First-principles data

We ran r²SCAN+rVV10 on YSc2Ga3N6 (P-3m1) and found that its volume is 11 Å³/atom. When Zr2S (P63/mmc) (+0.75% uniaxial strain along [0001]) is calculated with r²SCAN+SOC, the density of states within about 0.2 eV of the Fermi level is 0.408 states/eV per atom, the energy relative to the unstrained cell is 0.834 meV/atom and the uniaxial stress, positive in tension is 1.630 GPa. When Zn₃MgSe₃Te (Amm2, orthorhombic) (ε_biax = +1.5% in the (001) plane) is calculated with r²SCAN, the lattice constant a is 4.199 Å, the lattice constant b is 8.408 Å, the lattice constant c is 11.49 Å, the density is 4.788 g/cm³, the mean distance to the nearest neighbour is 2.496 Å and the shortest distance from Mg to its first shell of neighbours is 2.577 Å. We ran r²SCAN+D4 on 2H-SiC (P6₃mc, hexagonal) (+1.5% [11̄00]/[112̄0] shear strain) and found that its lowest optical phonon at the zone centre (negative if imaginary) is 269.5 cm⁻¹, its mean electronic relative permittivity is 6.572 and its long-wavelength refractive index (mean over directions) is 2.563. Measurements on unstrained SiC (2H, P63mc) find a refractive index of 2.6686 (at 500 nm). Measurements on unstrained SiC (P63mc) find an electronic permittivity of 6.51 (in the basal plane, long-wavelength limit of Cauchy fit to measured indices). When Ba2Zn (Amm2) is calculated with PET-OMat-S (machine-learned potential) (remark: doubtful: it relaxed to a cell whose proportions differ from the given one's by over 8%; without LO-TO splitting), the highest zone-center phonon frequency is 93 cm-1. We ran r²SCAN+rVV10 on NbTaSnSe6 (P3m1) (remark: without LO-TO splitting) and found that its highest zone-center phonon frequency is 291 cm-1. We ran rVV10 on strontium mercury iodide (Sr₂HgI₄) (R3̄m, rhombohedral) (using the Ca₂HgI₄ cell parameters) and found that its lowest optical phonon at the zone centre (negative if imaginary) is 23.00 cm⁻¹. We ran r²SCAN on niobium manganese silicide (Nb₂Mn₃Si) (R3̄m, rhombohedral) and found that its density is 7.695 g/cm³, its mean distance to the nearest neighbour is 2.571 Å, its lattice constant a is 4.881 Å, its lattice constant c is 11.88 Å and its mean distance from the Si site to its 6 nearest neighbours is 2.431 Å.